[r2SCAN] Nb2HTe4 in R3m: atomic volume = 25 Å³/atom
[HSE06+D3] rhombohedral ScSn2TaO6 in R3, No. 146: atomic volume = 16 Å³/atom
[r²SCAN+rVV10] monoclinic KSi2P3 in C2/c, No. 15: atomic volume = 22 Å³/atom; vs experiment: volume = 22.44 Å³/atom (296 K, diffraction)
[r2SCAN] cubic SrHg in Pm-3m, No. 221: atomic volume = 31 Å³/atom; vs experiment: volume = 30.16 Å³/atom (diffraction)
[r²SCAN+D4] monoclinic SbCl in P21/m, No. 11: atomic volume = 32 Å³/atom
[rev-vdW-DF2] monoclinic SbAsO3 in Cc, No. 9: atomic volume = 17 Å³/atom; vs experiment: SbAsO3 (P21/c): volume = 16.22 Å³/atom (diffraction)
[r2SCAN] tetragonal ZnCN2 (zinc cyanamide) in P42/mmc, No. 131: atomic volume = 13 Å³/atom; vs experiment: ZnCN2 (I-42d): volume = 13.16 Å³/atom (293 K, diffraction)
[optB86b-vdW] trigonal PdPtHfS6 in P312, No. 149: atomic volume = 21 Å³/atom
[r2SCAN] tetragonal LiSn in I4/mmm, No. 139: atomic volume = 20 Å³/atom; vs experiment: LiSn (P2/m): volume = 20.53 Å³/atom (diffraction)
[r2SCAN] orthorhombic RbHClF in Pmc21, No. 26: atomic volume = 21 Å³/atom
[r2SCAN] Ca4Ni7Ge6 in Im-3m: atomic volume = 16 Å³/atom
[r²SCAN+rVV10] trigonal Na2ThP2 in P-3m1, No. 164: atomic volume = 24 Å³/atom
[r²SCAN+rVV10] orthorhombic Cs2SnS3 in Cmcm, No. 63: atomic volume = 33 Å³/atom
[HSE06] tetragonal Li5Al3Si2P2 in I-4m2, No. 119: atomic volume = 17 Å³/atom
[r²SCAN+rVV10] monoclinic NaBP2O7 in P2/c, No. 13: atomic volume = 13 Å³/atom
[r²SCAN+rVV10] hexagonal Cs3OI in P63/mmc, No. 194: atomic volume = 39 Å³/atom